Calculated properties

With LDA, we obtain for trigonal BaMn₂Bi₂ intermetallic (space group P-3m1) (remark: not the ground state) a D(E) averaged from about 0.2 eV below to about 0.2 eV above EF of 1.136 states/eV per atom, a spin polarization P close to the Fermi level of -58.09 % and a max. atomic spin moment ms of 3.981 Bohr magnetons. Experiment gives BaMn2Bi2 (I4/mmm) an ordered moment of 3.83 μB (for Mn, at 4 K, by neutron diffraction, on a single crystal).